SCAN run on LiTaOsPb (space group F-43m, cubic) finished: mean atomic volume = 16 Å³/atom
rev-vdW-DF2 run on ordered Zr0.5Ti0.5S2 (space group P-3m1, trigonal), -2.25% biaxial strain parallel to (0001) finished: mean atomic volume = 20 Å³/atom
PBEsol run on PdSe (space group P42/mmc), at 3 GPa finished: mean atomic volume = 21 Å³/atom; vs experiment: PdSe (P42/mbc) at ambient pressure: volume 19.50 Å³/atom (153 K, diffraction)
SevenNet-l3i5 (machine-learned potential) run on In2GaAl3N6 (space group P31m) finished: mean atomic volume = 13 Å³/atom
r2SCAN+SOC run on TaCu2Al (space group Fm-3m) finished: mean atomic volume = 14 Å³/atom
PBEsol run on TiVNb2O8 (space group Immm, orthorhombic) finished: mean atomic volume = 11 Å³/atom
r2SCAN run on GaAl5N5As (space group R3, rhombohedral) finished: mean atomic volume = 12 Å³/atom
LDA run on WMoRuPt (space group Pmmm) finished: mean atomic volume = 14 Å³/atom
PET-OMAD-S (machine-learned potential) run on GaAsO4 (space group C2221) finished: mean atomic volume = 15 Å³/atom; vs experiment: GaAsO4 (P3121): volume 13.63 Å³/atom (293 K, diffraction)
PBEsol run on ordered MgTe0.5S0.5 (space group Cm, monoclinic) finished: mean atomic volume = 27 Å³/atom
r2SCAN+rVV10 run on Mn2AlB2 MAB phase (space group Cmmm, orthorhombic), -2% [100] uniaxial strain finished: mean atomic volume = 9 Å³/atom; vs experiment: unstrained Mn2AlB2 (Cmmm): volume 9.35 Å³/atom (diffraction)
BEEF-vdW run on PbTe2 (space group Pa-3, cubic) finished: mean atomic volume = 41 Å³/atom
PBEsol run on CaSbN (space group P21/m) finished: mean atomic volume = 20 Å³/atom
r2SCAN run on La2Pd2PSbO2 (space group P4mm) finished: mean atomic volume = 19 Å³/atom
HSE06 run on Pb3Sn3SeS5 (space group Cm, monoclinic), -0.75% biaxial strain parallel to (100) finished: mean atomic volume = 27 Å³/atom
r2SCAN run on LiFeBr4 (space group I-4, tetragonal) finished: mean atomic volume = 32 Å³/atom
HSE06 run on BaCuGa (space group P-6m2, hexagonal) finished: mean atomic volume = 27 Å³/atom
r2SCAN run on GeSi2 (space group P-3m1, trigonal), -0.5% biaxial strain parallel to (0001) finished: mean atomic volume = 21 Å³/atom
PET-MAD-S 1.6 (machine-learned potential) run on Pt2Ni2CuRu3 (space group Fmmm, orthorhombic), -2% biaxial strain parallel to (001) finished: mean atomic volume = 13 Å³/atom
PBEsol run on WNi (space group P4/mmm, tetragonal) finished: mean atomic volume = 13 Å³/atom
MS-B86bl run on YTi2Rh3 (space group P4/mmm, tetragonal) finished: mean atomic volume = 17 Å³/atom
PET-OMat-S (machine-learned potential) run on AuCuZn2 (space group Pmmn, orthorhombic) finished: mean atomic volume = 15 Å³/atom; vs experiment: AuCuZn2 (Fm-3m): volume 14.38 Å³/atom (diffraction)
PET-OMat-S (machine-learned potential) run on Na2Ga2OSe3 (space group C2, monoclinic), -0.5% [010] uniaxial strain finished: mean atomic volume = 23 Å³/atom
r2SCAN run on BaSbAs (space group Amm2) finished: mean atomic volume = 33 Å³/atom